Computed values

body-centered cubic vanadium metal was studied in PBEsol, where its volume per atom equals 12.9 Å3/atom. As measured, V (Im-3m) has a volume of 13.88 Å³/atom (diffraction).